Computed values

We ran PBE on a monoclinic hafnium(IV) oxide(010) slab (film thickness 10.3 Å) and found that its electron affinity χ is 1.87 eV. In the lab, HfO2 (phase not stated) shows an electron affinity of 2.5 eV.

When a two-dimensional structure of WMo2S6 is calculated with PBEsol, the electron affinity χ is 4.33 eV.

When a WZ gallium monoarsenide(11-20) slab (film thickness 4.1 Å) is calculated with PBE0@PBE, the electron affinity χ is 3.08 eV. Experimentally, GaAs (F-43m) has an electron affinity of 4.07 eV (p-type).

When a two-dimensional structure of SnGeS2Se2 is calculated with revPBE+D3 (remark: doubtful), the electron affinity χ is 5.37 eV.

We ran PBE on Se_Ge^{×} (next to 2 S and 1 Se) in a sheet of ordered GeS0.5Se0.5 (supercell of 32 atoms) (remark: doubtful) and found that its electron affinity χ is 3.80 eV.

When the (11-20) surface of GaAlBi2 (space group P3m1) (11.2 Å film) is calculated with r²SCAN, the electron affinity χ is 3.93 eV.

When the (010) surface of příbramite (CuSbSe2) (space group Pnma) (10.1 Å film) is calculated with PBE, the electron affinity χ is 4.40 eV. Measurements on CuSbSe2 (Pnma) find an electron affinity of 3.84 eV (hydrazine solution-processed film, from valence band edge plus gap).

We ran optB86b-vdW on the (110) face of aluminium antimonide (AlSb) (space group F-43m, cubic) (film thickness 17.5 Å) and found that its electron affinity χ is 4.32 eV. As measured, it has an electron affinity of 3.6 eV ((110) face, photoelectric threshold minus the band gap).

We ran HSE06@PBE on a rocksalt baria(110) slab (film thickness 9.8 Å) and found that its electron affinity χ is 1.09 eV. Experiment gives BaO (Fm-3m) an electron affinity of 0.6 eV (approximate, oxide cathode, photoemission and absorption thresholds).

We ran r2SCAN+D3(BJ) on a two-dimensional structure of BiSbI6 (space group P312, trigonal) (2 ML) and found that its electron affinity χ is 3.93 eV.

When a two-dimensional structure of Sb2SeTe2 (space group R-3m, rhombohedral) (1L) is calculated with HSEsol (remark: doubtful), the electron affinity χ is 4.08 eV.

We ran PBEsol on the (001) surface of gamma-SnF2 (space group P41212) (6.2 Å film) and found that its electron affinity χ is 2.96 eV.

When a two-dimensional structure of silicon monophosphide (SiP) (space group C2/m, monoclinic) (3 ML) is calculated with rev-vdW-DF2, the electron affinity χ is 4.35 eV.

When a NaInS2(11-20) slab (space group R-3m, rhombohedral) (film thickness 7.6 Å) is calculated with HSE06@PBE, the electron affinity χ is 3.12 eV.

We ran LDA on an ordered SnS0.5Te0.5(010) slab (space group Cm, monoclinic) (film thickness 8.5 Å) and found that its electron affinity χ is 3.97 eV.

When the (11-20) surface of Ga2AlP3 (space group P3m1) (5.7 Å film) is calculated with WC, the electron affinity χ is 5.04 eV.

When a corundum-type diindium trioxide(0001) slab (film thickness 7.3 Å) is calculated with PBEsol, the electron affinity χ is 5.09 eV. Experiment gives In2O3 (Ia-3) an electron affinity of 4.5 eV.

We ran revPBE+D3(BJ) on a sheet of Sb2Te3 (space group R-3m) (2 layers) and found that its electron affinity χ is 3.41 eV.

When a Sr2CN2Cl2(010) slab (space group C2/m, monoclinic) (film thickness 4.2 Å) is calculated with r2SCAN+D4, the electron affinity χ is 1.61 eV.

When a TaVO5(010) slab (space group P21/m, monoclinic) (film thickness 3.7 Å) is calculated with rSCAN, the electron affinity χ is 5.13 eV.

When a wurtzite aluminium arsenide(11-20) slab (space group P63mc, hexagonal) (film thickness 6.1 Å) is calculated with PBEsol, the electron affinity χ is 4.51 eV. Experiment gives AlAs (F-43m) an electron affinity of 3.5 eV (approximate value).

When the (11-20) surface of In2NAs (space group P3m1) (5.8 Å film) is calculated with AM05, the electron affinity χ is 4.35 eV.

We ran HSE06@PBE on a 3C-carborundum(110) slab (9.3 Å slab, dangling bonds saturated with H) and found that its electron affinity χ is 2.72 eV.

We ran PBE on a B2NP(11-20) slab (space group R3m, rhombohedral) (film thickness 8.7 Å) and found that its electron affinity χ is 4.41 eV.